Simulation summary

Crystal, Symmetry, Theory, Result, measured
RbNbO3, P4mm, r²SCAN, volume 16.2 A^3/atom, RbNbO3 (P-1): volume = 17.27 Å³/atom (diffraction)
infinite-layer CuBaO2, -, r²SCAN+U, theoretical electronic band gap 0.47 eV, -